EuMnSbF (P4/nmm): calculated and measured properties

Volume. Measurements give 21.93 Å³/atom (293 K, diffraction). Calculations give 21.38 Å³/atom with DFT (r2SCAN) and 20.89 Å³/atom with r2SCAN+rVV10.